Computed values

CuZn (Fd-3m) | r2SCAN | theoretical density: 8.545 g/cm³ | average nearest-neighbor distance: 2.534 angstrom | lattice parameter a: 5.852 angstrom | Cu-site bond length averaged over the 8 nearest neighbours: 2.534 angstrom [lab value: CuZn (zhanghengite, Pm-3m): density = 8.32 g/cm³ (calculated from X-ray cell)]
TaNbMo (P3m1) | PBEsol | theoretical density: 12.23 g/cm³ | average nearest-neighbor distance: 2.754 angstrom | lattice parameter a: 4.504 angstrom | lattice parameter c: 2.857 angstrom | Nb-site bond length averaged over the 8 nearest neighbours: 2.794 angstrom
PbGe3O8 (Immm) | PBEsol | theoretical density: 7.233 g/cm³ | average nearest-neighbor distance: 1.916 angstrom | lattice parameter a: 6.043 angstrom | unit-cell edge length b: 6.400 angstrom | lattice parameter c: 6.566 angstrom | average distance between Pb and its 6 nearest neighbours: 2.108 angstrom
GaAlSb2 (P-4m2) | PBEsol | theoretical density: 4.876 g/cm³ | average nearest-neighbor distance: 2.658 angstrom | lattice parameter a: 4.349 angstrom | lattice parameter c: 12.25 angstrom | Sb-site bond length averaged over the 4 nearest neighbours: 2.660 angstrom
ordered Zr0.5Ti0.5C (P4/mmm) | PBEsol | theoretical density: 5.923 g/cm³ | average nearest-neighbor distance: 2.246 angstrom | average distance between Zr and its 6 nearest neighbours: 2.253 angstrom | average distance between Ti and its 6 nearest neighbours: 2.253 angstrom
Li2HI (P4/mmm) | PBEsol | theoretical density: 2.944 g/cm³ | average nearest-neighbor distance: 2.657 angstrom | average distance between H and its 6 nearest neighbours: 2.714 angstrom | average distance between I and its 6 nearest neighbours: 2.714 angstrom
zinc blende GaAs, +3% uniaxial deformation along [001] | PBEsol | theoretical density: 5.157 g/cm³ | average nearest-neighbor distance: 2.474 angstrom | shortest As nearest-neighbour distance: 2.474 angstrom | first-shell As bond distance (max.): 2.474 angstrom | average strain perpendicular to the loading direction: -0.903 % [lab value: unstrained GaAs (cubic, F-43m): density = 5.32 g/cm³ (298 K)]
MgGeN2 (R-3m) | PBEsol | theoretical density: 5.480 g/cm³ | average nearest-neighbor distance: 2.079 angstrom | lattice parameter a: 2.965 angstrom | lattice parameter c: 14.92 angstrom | Mg-site bond length averaged over the 6 nearest neighbours: 2.197 angstrom [lab value: MgGeN2 (Pna21): density = 4.41 g/cm³ (X-ray density, X-ray powder diffraction)]
K2HgO2 (I4/mmm) | r2SCAN | theoretical density: 4.838 g/cm³ | average nearest-neighbor distance: 2.250 angstrom | lattice parameter a: 3.899 angstrom | lattice parameter c: 14.04 angstrom | K-site bond length averaged over the 5 nearest neighbours: 2.757 angstrom [lab value: a = 3.92, c = 13.974 Å (diffraction)]
rock salt InP | PBEsol | theoretical density: 5.954 g/cm³ | average nearest-neighbor distance: 2.729 angstrom | lattice parameter a: 5.459 angstrom | P-site bond length averaged over the 6 nearest neighbours: 2.729 angstrom [lab value: InP (F-43m): density = 4.79 g/cm³ (300 K)]
CsIn (Fd-3m) | PBEsol | theoretical density: 5.577 g/cm³ | average nearest-neighbor distance: 3.632 angstrom | lattice parameter a: 8.388 angstrom | Cs-site bond length averaged over the 8 nearest neighbours: 3.632 angstrom
ordered Mg0.75Cd0.25Ag (Im-3m) | PBEsol | theoretical density: 7.198 g/cm³ | average nearest-neighbor distance: 2.848 angstrom | lattice parameter a: 6.578 angstrom | average distance between Mg and its 8 nearest neighbours: 2.848 angstrom | average distance between Cd and its 8 nearest neighbours: 2.848 angstrom
4H-Ag, P63/mmc before relaxation | PBEsol | theoretical density: 10.73 g/cm³ | average nearest-neighbor distance: 2.864 angstrom | lattice parameter a: 2.873 angstrom | lattice parameter c: 9.339 angstrom | min. NN distance for Ag: 2.864 angstrom [lab value: a = 2.886, c = 10 Å (diffraction); Ag (Fm-3m): density = 10.5 g/cm³ (pure)]
B1 KBr | PBEsol | theoretical density: 2.806 g/cm³ | average nearest-neighbor distance: 3.278 angstrom | lattice parameter a: 6.556 angstrom | K-site bond length averaged over the 6 nearest neighbours: 3.278 angstrom [lab value: density = 2.75 g/cm³ (NaCl type, 293 K, X-ray), a = 6.59 Å (298 K)]
CaNi2Ge2 (I4/mmm) | PBEsol | theoretical density: 6.243 g/cm³ | average nearest-neighbor distance: 2.494 angstrom | lattice parameter a: 4.029 angstrom | lattice parameter c: 9.919 angstrom | Ni-site bond length averaged over the 4 nearest neighbours: 2.334 angstrom
B2 CaPd | PBEsol | theoretical density: 5.850 g/cm³ | average nearest-neighbor distance: 3.000 angstrom | lattice parameter a: 3.464 angstrom | Pd-site bond length averaged over the 8 nearest neighbours: 3.000 angstrom [lab value: a = 3.518 Å (cP2)]
BaCd (Pm-3m) | PBEsol | theoretical density: 5.801 g/cm³ | average nearest-neighbor distance: 3.594 angstrom | lattice parameter a: 4.150 angstrom | Ba-site bond length averaged over the 8 nearest neighbours: 3.594 angstrom [lab value: a = 4.207 Å (CsCl type)]
WAlB (Cmcm) | PBEsol | theoretical density: 10.67 g/cm³ | average nearest-neighbor distance: 2.160 angstrom | lattice parameter a: 3.194 angstrom | unit-cell edge length b: 13.92 angstrom | lattice parameter c: 3.104 angstrom | W-site bond length averaged over the 6 nearest neighbours: 2.357 angstrom [lab value: a = 3.202, b = 13.906, c = 3.102 Å (single crystal, 293 K, single-crystal diffraction, on the paper's own axes)]
MgGeP2 (R-3m) | r2SCAN | theoretical density: 3.731 g/cm³ | average nearest-neighbor distance: 2.565 angstrom | lattice parameter a: 3.594 angstrom | lattice parameter c: 18.96 angstrom | P-site bond length averaged over the 6 nearest neighbours: 2.611 angstrom [lab value: MgGeP2 (sphalerite, F-43m): density = 2.92 g/cm³ (298 K, X-ray)]
TaTiMo (P3m1) | PBEsol | theoretical density: 11.03 g/cm³ | average nearest-neighbor distance: 2.712 angstrom | lattice parameter a: 4.468 angstrom | lattice parameter c: 2.828 angstrom | Ti-site bond length averaged over the 8 nearest neighbours: 2.785 angstrom
delafossite CuRhO2 (R-3m) | PBEsol | theoretical density: 7.138 g/cm³ | average nearest-neighbor distance: 1.877 angstrom | lattice parameter a: 3.072 angstrom | lattice parameter c: 16.95 angstrom | Rh-site bond length averaged over the 6 nearest neighbours: 2.037 angstrom [lab value: a = 3.08, c = 17.09 Å]
TiSi2 (I4/mmm) | PBEsol | theoretical density: 4.136 g/cm³ | average nearest-neighbor distance: 2.612 angstrom | lattice parameter a: 3.168 angstrom | lattice parameter c: 8.327 angstrom | min. NN distance for Ti: 2.659 angstrom [lab value: TiSi2 (orthorhombic, Fddd): density = 4 g/cm³]
fluorite CdF2 (Fm-3m) | PBEsol | theoretical density: 6.358 g/cm³ | average nearest-neighbor distance: 2.337 angstrom | lattice parameter a: 5.396 angstrom | Cd-site bond length averaged over the 8 nearest neighbours: 2.337 angstrom [lab value: density = 6.33 g/cm³ (298 K), a = 5.388 Å (diffraction)]
Ga3P2As (P3m1) | PBEsol | theoretical density: 4.580 g/cm³ | average nearest-neighbor distance: 2.367 angstrom | lattice parameter a: 3.896 angstrom | lattice parameter c: 9.544 angstrom | Ga-site bond length averaged over the 4 nearest neighbours: 2.386 angstrom
Co2ZrSi2 (I4/mmm) | PBEsol | theoretical density: 6.698 g/cm³ | average nearest-neighbor distance: 2.350 angstrom | lattice parameter a: 3.705 angstrom | lattice parameter c: 9.584 angstrom | Co-site bond length averaged over the 4 nearest neighbours: 2.221 angstrom
A15 V3Pt | PBEsol | theoretical density: 10.75 g/cm³ | average nearest-neighbor distance: 2.447 angstrom | lattice parameter a: 4.754 angstrom | V-site bond length averaged over the 14 nearest neighbours: 2.762 angstrom [lab value: a = 4.817 Å (X-ray powder diffraction)]
LaB2C2 (P4/mbm) | PBEsol | theoretical density: 5.410 g/cm³ | average nearest-neighbor distance: 1.787 angstrom | lattice parameter a: 5.382 angstrom | lattice parameter c: 3.911 angstrom | La-site bond length averaged over the 16 nearest neighbours: 2.835 angstrom [lab value: a = 5.402, c = 3.959 Å (diffraction)]
TiNbN2 (P-6m2) | PBEsol | theoretical density: 6.940 g/cm³ | average nearest-neighbor distance: 2.164 angstrom | lattice parameter a: 2.907 angstrom | lattice parameter c: 5.520 angstrom | Nb-site bond length averaged over the 6 nearest neighbours: 2.190 angstrom
Zr3Si (Pm-3m) | PBEsol | theoretical density: 6.496 g/cm³ | average nearest-neighbor distance: 3.010 angstrom | lattice parameter a: 4.257 angstrom | Si-site bond length averaged over the 12 nearest neighbours: 3.010 angstrom
CaCN2 (R-3m) | PBEsol | theoretical density: 2.324 g/cm³ | average nearest-neighbor distance: 1.538 angstrom | lattice parameter a: 3.663 angstrom | lattice parameter c: 14.78 angstrom | Ca-site bond length averaged over the 6 nearest neighbours: 2.446 angstrom [lab value: density = 2.29 g/cm³ (hexagonal, 298 K), a = 3.68, c = 14.88 Å (F5_1 type)]
TiNbRu2 (P4/mmm) | PBEsol | theoretical density: 9.645 g/cm³ | average nearest-neighbor distance: 2.652 angstrom | lattice parameter a: 3.057 angstrom | lattice parameter c: 6.318 angstrom | Ti-site bond length averaged over the 8 nearest neighbours: 2.626 angstrom
AgCuIn (F-43m) | PBEsol | theoretical density: 8.515 g/cm³ | average nearest-neighbor distance: 2.627 angstrom | lattice parameter a: 6.066 angstrom | In-site bond length averaged over the 4 nearest neighbours: 2.627 angstrom